Ga4 Ti2 Y1 (I4/mmm), (101) surface plane, t_film = 12.5 Å by optB88-vdW → near-Fermi-level density of states (DOS, window half-width ≈ 0.2 eV) 0.768 states/eV per atom
In1 N5 Sc4 (Immm), (010) surface plane, t_film = 4.5 Å by r2SCAN meta-GGA → avg. NN distance rNN 2.169 angstrom, film thickness (nucleus to nucleus) 2.440 angstrom, shortest nearest-neighbor distance 2.117 angstrom
B2 C1 Se1 (R3m), nanosheet, 1 monolayer by rev-vdW-DF2 → enthalpy of formation 0.27 eV/atom
Pd6GeSi2 (P-62m), (10-10) surface, 5.7 Å film by PET-OMat-S (machine-learned potential) → γ_surf 1.38 J/m^2
white tin (tin) by MACE-MPA-0 (machine-learned potential) → atomic volume 28.4 A^3/atom [observed: volume = 27.06 Å³/atom (298 K, diffraction)]
Pr (praseodymium) (Fm-3m), (111) surface plane, t_film = 5.2 Å by CHGNet 0.3.0 (machine-learned potential) → γ_surf 0.47 J/m^2
Na2HPO4 (disodium hydrogen phosphate) (P2_1), Cl-on-O substitution (site 4 of 4), 1 in every 16 substituted by optB88-vdW → calculated largest gap near EF 1.764 eV, calculated E_gap (HOMO-LUMO) 0.699 eV
Br1 Cl1 H4 Mn1 O2 (Cm) by HSE06 hybrid DFT → calculated energy gap 4.60 eV
Mo1 Si6 W2 (C222) by r2SCAN meta-GGA (remark: doubtful: so small a gap may close between the k-points) → calculated energy gap 0.02 eV
As2 Ga3 Sb1 (P3m1), Pb-on-Ga substitution (next to 3 As and 1 Sb), dopant: Pb, 16.7% by PBEsol+D3(BJ)+SOC → calculated E_gap (HOMO-LUMO) 0.000 eV
S6 Se1 Sn4 Te1 (R3m) by GGA-PBEsol → ρ 4.886 g/cm^3, avg. NN distance rNN 2.616 angstrom, unit cell dimension a 7.595 angstrom, c-axis lattice parameter 17.83 angstrom, avg. distance from Se to its 3 NNs 2.710 angstrom, avg. distance from Te to its 3 NNs 2.881 angstrom
4H-zinc sulfide (P6_3mc), (10-10) surface plane, t_film = 16.7 Å by SCAN → ionisation energy 6.08 eV [observed: ZnS (phase not stated): ionisation energy = 7.6 eV]
NbP (I41md), Sn substituting for P, 1 in 18 by GGA-PBEsol → unit cell dimension a 3.347 angstrom, c-axis lattice parameter 11.30 angstrom, average nearest-neighbor distance at the 6-coordinate dopant site 2.672 angstrom, relative variation of the volume per atom 1.724 %
CsAuSe (Cmcm), neutral Cs-on-Au antisite, 24-atom cell, from the pure elements by GGA-PBE → ΔEf -0.18 eV
η-AuSn4 (Ccce) by GGA-PBE → near-Fermi-level density of states (DOS, window half-width ≈ 0.4 eV) 0.429 states/eV per atom
osbornite (titanium nitride), (001) surface plane, t_film = 4.2 Å by RPBE (remark: doubtful: it includes the strain energy of another functional's geometry) → γ_surf 1.02 J/m^2
NiTe (nickel(II) telluride), film with its surfaces parallel to the (10-10) planes, with a thickness of about 10 Å by GGA-PBE → work function 4.55 eV
Fe4 Ni1 (I4/m) by GGA-PBEsol → atomic volume 11.1 A^3/atom
SnSiGe2 (R3m), (11-20) surface, 4.1 Å film, hydrogen-capped by PBE+D3 (remark: doubtful: it includes the strain energy of another functional's geometry) → surface formation energy with respect to the bulk and H2 molecules 0.335 J/m^2
Ba1 Ca1 Mo1 O6 Sr1 (F-43m) by r2SCAN meta-GGA → atomic volume 14.5 A^3/atom
ZnSiN2 (zinc silicon nitride) (P3m1), (11-20) surface plane, t_film = 6.1 Å by PBEsol+D3(BJ) → calculated energy gap 1.32 eV
Nb1 O8 Ta1 Ti2 (Immm) by MS2 (remark: doubtful: it includes the strain energy of another functional's geometry) → excess enthalpy over a mechanical mixture of Cmmm TiTaO4 and Cmmm TiNbO4 -4.774 meV per atom
Al1 Cu2 Ga1 O4 (P-3m1), (11-20) surface plane, t_film = 5.9 Å by MACE-MPA-0 (machine-learned potential) → γ_surf 0.96 J/m^2
B1 lead selenide, (110) surface plane, t_film = 11.0 Å by HSE06 hybrid DFT → electron affinity χ 4.19 eV [observed: PbSe (Fm-3m): electron affinity = 4.2 eV]